When SrCd (space group Pm-3m) is calculated with LDA, the volume is 29.8 Å³ per atom. Experiment gives SrCd (Pm-3m) a volume of 32.07 Å³/atom (diffraction).

We ran PBE+D3 on CrB-type CaSi (space group Cmcm) (ε<sub>biax</sub> = -0.8% in the (001) plane) and found that its volume is 22.9 Å³ per atom. As measured, unstrained CaSi (Cmcm) has a volume of 24.22 Å³/atom (diffraction).

When rock-salt TaC is calculated with PBE, the volume is 11.1 Å³ per atom. Experiment gives it a volume of 11.04 Å³/atom (diffraction).

We ran vdW-DF-C09 on rhombohedral Al<sub>2</sub>NP (space group R3m) (ε<sub>biax</sub> = -0.8% in the (0001) plane) and found that its volume is 15.1 Å³ per atom.

We ran LDA on tetragonal Li<sub>2</sub>ClF (space group P4/mmm) and found that its volume is 11.9 Å³ per atom.

We ran LAK on ω-Ti (at 6 GPa) and found that its volume is 17.0 Å³ per atom. As measured, Ti (P63/mmc) at ambient pressure has a volume of 17.66 Å³/atom (diffraction).

When tetragonal TiSb<sub>2</sub> (space group I4/mcm) is calculated with SevenNet-l3i5 (machine-learned potential), the volume is 21.9 Å³ per atom. In the lab, it shows a volume of 21.42 Å³/atom (293 K, diffraction).

We ran r2SCAN on trigonal AlGaP<sub>2</sub> (space group P3m1) and found that its volume is 20.4 Å³ per atom.

When B11 CuTi (at 6 GPa) is calculated with MACE-MPA-0 (machine-learned potential), the volume is 13.9 Å³ per atom. When CuTi (P4/nmm) at ambient pressure is measured, the volume is 14.22 Å³/atom (diffraction).

When cubic IrAsSe (space group P2<sub>1</sub>3) is calculated with LDA, the volume is 17.2 Å³ per atom.

We ran PBE on rock-salt NaH and found that its volume is 14.1 Å³ per atom. In the lab, it shows a volume of 14.53 Å³/atom (diffraction).

When zinc-blende SiGe (ε<sub>biax</sub> = -1.6% in the (001) plane) is calculated with PBEsol, the volume is 21.0 Å³ per atom.

When tetragonal ZnCdS<sub>2</sub> (space group P-4m2) is calculated with PBEsol, the volume is 21.9 Å³ per atom.

When hexagonal Al<sub>2</sub>CuNi (space group P-6m2) is calculated with PBEsol, the volume is 12.7 Å³ per atom.

We ran PBEsol on hexagonal Al<sub>3</sub>Ni (space group P-6m2) and found that its volume is 14.2 Å³ per atom.

When delafossite AgInO2 (space group R-3m) (at 4 GPa) is calculated with PBEsol, the volume is 14.1 Å³ per atom. In experiments on AgInO2 (R-3m) at ambient pressure, the volume is 14.63 Å³/atom (diffraction).